Computed values

compound  symmetry  case  method  remark  volume per atom [Å3/atom]  measured
SnMg3Pt3Sb  Pmm2  -  PBEsol  -  18.0  -
Mg2TlAlCl8  Cmmm  -  PET-OMat-S (machine-learned potential)  doubtful: it relaxed to a cell whose proportions differ from the given one's by over 8%  29.3  -
AlMg3  Pm-3m  -  PBE  -  21.2  -
SnSi4  R3m  +1.5% biaxial strain in the (0001) plane  PBEsol  -  23.1  -
InAg7O4  C2/m  -  PBEsol  -  17.7  -
MgO2  P42/mnm  -  PET-OMat-S (machine-learned potential)  -  12.2  -
rutile SnO2  P42/mnm  +2% uniaxial strain along [100]  rigid-ion Morse (force field)  -  12.0  unstrained SnO2 (P42/mnm): volume = 11.91 Å³/atom (diffraction)
Al3InP2As2  Pmm2  under 0.5 GPa pressure  BLYP  -  24.7  -
Cu2AgAuCe4  Pmmm  -  PET-OMat-S (machine-learned potential)  -  22.0  -
CsCl-type AgMg  -  -  SCAN  -  17.5  volume = 18.16 Å³/atom (diffraction)
NbCrCN  R3m  -  PET-OMat-S (machine-learned potential)  -  10.1  -
Ti8CN3  C222  +1.2% equibiaxial strain in (001)  GFN1-xTB (tight binding)  -  12.5  -
MoTaSe4  Cm  +2% equibiaxial strain in (100)  PBE+D3(BJ)  -  20.9  -
Al2Zr3Hf3N2  Amm2  -  PBEsol  -  16.7  -
WO3  Pm-3m  +1% biaxial strain in the (110) plane  CHGNet 0.3.0 (machine-learned potential)  -  14.6  unstrained WO3 (P21/c): volume = 13.22 Å³/atom (diffraction)
AgLaO2  P63/mmc  -  LDA  -  18.7  -